Computed values

PET-MAD-S 1.6 (machine-learned potential) gives the titanium tungsten oxide TiWO5 (space group Pm) a volume of 12.0 Å³ per atom.
Experimentally, Mg2Ni (P6222) at ambient pressure has a volume of 17.17 Å³/atom (diffraction). DFT-r2SCAN gives hexagonal Mg2Ni (space group P6_222) (at 15 GPa) a volume of 14.3 Å³ per atom.
SCAN gives Pb2ScTaO6 (space group Pmm2) (remark: doubtful: the cell isn't fully relaxed) a volume of 13.7 Å³ per atom.
WC gives Ba2ZrPbO6 (space group P4/mmm) a volume of 15.3 Å³ per atom.
DFT-PBEsol predicts that Fe7CoPtNi5 (space group P4mm) has a volume of 11.2 Å³ per atom.
DFT-r2SCAN gives the barium tin titanium oxide Ba2SnTiO6 (space group Amm2) a volume of 13.6 Å³ per atom.
rigid-ion Morse (force field) gives Ba3Zr2TiO9 (space group P4/mmm) a volume of 14.2 Å³ per atom.
As measured, Cr (Im-3m) has a volume of 11.99 Å³/atom (diffraction). DFT-PBE predicts that alpha-Cr has a volume of 11.5 Å³ per atom.
Experiment gives ZrH2 (I4/mmm) a volume of 9.09 Å³/atom (diffraction). SevenNet-l3i5 (machine-learned potential) predicts that δ-ZrH2 (space group Fm-3m) has a volume of 9.3 Å³ per atom.
DFT-PBE gives Pb7S4Se3 (space group R-3m) (uniaxial [0001] strain of +2.25%) a volume of 28.5 Å³ per atom.
DFT-PBEsol gives ordered Cd0.5Zn0.5Se (space group Cm) (under biaxial strain of -1.6% in the (001) plane) a volume of 24.8 Å³ per atom.
DFT-PBE gives the manganese aluminum carbide Mn2AlC2 (space group Cmmm) a volume of 9.1 Å³ per atom.
DFT-PBE gives GaInSiGeO7 (space group P1) a volume of 11.9 Å³ per atom.
SevenNet-l3i5 (machine-learned potential) predicts that the zirconium tantalum aluminum carbide ZrTa8AlC6 (space group P-6m2) (under biaxial strain of -0.8% in the (0001) plane) has a volume of 13.3 Å³ per atom.
vdW-DF-cx gives the calcium hafnium tin oxide Ca2HfSnO6 (space group C2/m) a volume of 12.9 Å³ per atom.
In experiments on unstrained LiTi2O4 (Fd-3m), the volume is 10.55 Å³/atom (diffraction). DFT-PBEsol gives LiTi2O4 spinel (under biaxial strain of +1.5% in the (001) plane) a volume of 10.6 Å³ per atom.
MACE-MPA-0 (machine-learned potential) gives ordered ZnSe0.2Te0.8 (space group R3m) a volume of 28.6 Å³ per atom.
DFT-PBEsol gives ordered Ge2.5Si0.5N4 (space group F-43m) (uniaxial [111] strain of +4.5%) a volume of 10.0 Å³ per atom.
rev-vdW-DF2 gives ordered ZrS1.5Se0.5 (space group P3m1) a volume of 23.5 Å³ per atom.
DFT-r2SCAN gives RuNiSi2 (space group P4/mmm) a volume of 11.7 Å³ per atom.
MACE-MPA-0 (machine-learned potential) gives the ruthenium cobalt silicide RuCoSi2 (space group P4/mmm) (at 3 GPa) a volume of 11.5 Å³ per atom.
rigid-ion Morse (force field) predicts that Zr2GeSiO8 (space group P3) has a volume of 25.4 Å³ per atom.
When unstrained Cs3Sb2Cl9 (P321) is measured, the volume is 33.68 Å³/atom (diffraction). DFT-PBE predicts that trigonal Cs3Sb2Cl9 (space group P321) (under biaxial strain of -0.75% in the (11-20) plane) has a volume of 35.6 Å³ per atom.
DFT-PBE gives CdMgSTe (space group R3m) a volume of 29.4 Å³ per atom.